With PBE, we obtain for the Ga_Si defect in Ge6Si (C2/m, monoclinic) (25% Ga substitution) an a-axis length of 17.67 angstrom, a lattice parameter b of 4.053 angstrom, a lattice constant c of 9.882 angstrom, an average distance from the dopant site to its 4 nearest neighbors of 2.465 angstrom and a relative change in mean atomic volume of 0.572 %.

Calculations on AlCo3 (Pm-3m, cubic) with LDA yield a total magnetic moment per atom of 0.32 μ_B/atom.

With PBE, we obtain for the Fe_Ni⁰ defect in NiFe (R-3m, rhombohedral) (32-atom supercell, Ni-rich conditions) a formation energy E_f of 0.17 eV.

Calculations on the W_Ti defect in SiTiN2 (R-3m, rhombohedral) (1/7 substitution) with PBE yield an a-axis length of 2.776 angstrom, a lattice constant c of 15.72 angstrom, an average distance from the dopant site to its 6 nearest neighbors of 2.244 angstrom and a relative change in mean atomic volume of 0.750 %.

With r²SCAN, we obtain for the (100) surface of TaAs (I41md) (3.5 Å film) a computed band-gap energy of 0.23 eV.

Calculations on the (11-20) surface of Al2PAs (R3m) (17.9 Å film) with PBEsol yield a computed minimum direct energy gap of 1.399 eV.

With PBEsol, we obtain for LaSiGeTaO8 (I-4m2, tetragonal) a D_calc of 6.148 g/cm3, an average nearest-neighbor distance ⟨d_NN⟩ of 1.801 angstrom, an a-axis length of 6.951 angstrom, a lattice constant c of 6.132 angstrom and an average distance between Si and its 4 nearest neighbours of 1.672 angstrom.

With PBE, we obtain for the V_Cu⁰ defect in Zr4CuHg (P4/mmm, tetragonal) (24-atom simulation cell) a density of states N(E) averaged over approximately E_F ± 0.4 eV of 0.864 states/eV per atom.

With PBE, we obtain for the B_C defect (next to 3 Cr and 3 Mo) in TaCrMoC3 (P3m1, trigonal) (doped at 1 in 12, biaxially strained by +1% in the (0001) plane) an a-axis length of 3.124 angstrom, a lattice constant c of 7.271 angstrom, an average distance from the dopant site to its 6 nearest neighbors of 2.232 angstrom and a relative change in mean atomic volume of -0.123 %.

With r²SCAN, we obtain for a freestanding sheet of BiSbTe3 an electron affinity χ of 4.36 eV.

Calculations on the S_Se⁰ defect in Mo2S3Se (P3m1, trigonal) (24-atom simulation cell) with PBE+D3(BJ) yield a computed maximum gap around the Fermi energy of 0.739 eV and a computed HOMO-LUMO gap of 0.739 eV. In experiments on Mo2S3Se (alloy, P63/mmc), the optical gap is 1.79 eV (1 layer, photoluminescence).

With BLYP, we obtain for the (100) surface of FeB-type TiSi (slab thickness = 6.5 Å) (remark: doubtful) a density of states N(E) averaged over approximately E_F ± 0.2 eV of 0.640 states/eV per atom.

With r²SCAN, we obtain for BaTe2O6 (Cmcm, orthorhombic) a cell volume per atom of 14.7 Å^3/atom.

With HSEsol, we obtain for InAs a computed band-gap energy of 0.36 eV. In the lab, it shows a band gap of 0.36 eV.

Calculations on the (010) surface of FeB-type YNi (Pnma) (6.1 Å film) with PBEsol yield a WF of 3.54 eV.

With r²SCAN, we obtain for the (001) surface of FeB-type MnB (slab thickness = 8.1 Å) a density of states N(E) averaged over approximately E_F ± 0.2 eV of 0.497 states/eV per atom, a spin polarisation of the electronic states near the Fermi level of -2.05 % and a largest local magnetic moment (spin contribution) of 3.153 μB.

Calculations on the Bi_Se defect in WVS3Se (P3m1, trigonal) (1/4 substitution) with LDA (remark: doubtful) yield a density of states N(E) averaged over approximately E_F ± 0.4 eV of 0.534 states/eV per atom and a net spin magnetic moment per cell of 0.005 μB.

Calculations on TlAg3Se2 (C2/m, monoclinic) with PBE yield a ΔE_f of -0.17 eV/atom. Experimentally, TlAg3Se2 (phase not stated) has a formation enthalpy of -0.2018 eV/atom (298 K, EMF).

With PBE, we obtain for the F_i⁰ defect in Ge3N4 (I-43d, cubic) (28-atom simulation cell) a net spin magnetic moment per cell of 1 μB and a largest local magnetic moment (spin contribution) of 0.048 μB.

With PBEsol, we obtain for the (001) surface of Cu4TiS4 (I-42m, tetragonal) (slab thickness = 21.4 Å) an electron affinity χ of 4.66 eV.

Calculations on the Al_Cu⁰ defect in Hf2CuAl3 (R-3m, rhombohedral) (24-atom simulation cell) with PBE yield a mean outward relaxation of the nearest neighbours around the defect of 0.077 angstrom and a maximum displacement of a host atom from its unrelaxed position of 0.085 angstrom.

Calculations on the (100) surface of C54-TiSi2 (slab thickness = 6.0 Å) with PBE yield a WF of 3.99 eV. Measurements on TiSi2 (Fddd) find a work function of 4.1 eV.

With PBEsol, we obtain for the V_In⁰ defect (site 2 of 2) in In2GaAlS6 (R3, rhombohedral) (30-atom simulation cell) a mean outward relaxation of the nearest neighbours around the defect of -0.046 angstrom and a maximum displacement of a host atom from its unrelaxed position of 0.254 angstrom.

With HSE06, we obtain for a freestanding sheet of WTe2 an electron affinity χ of 3.25 eV.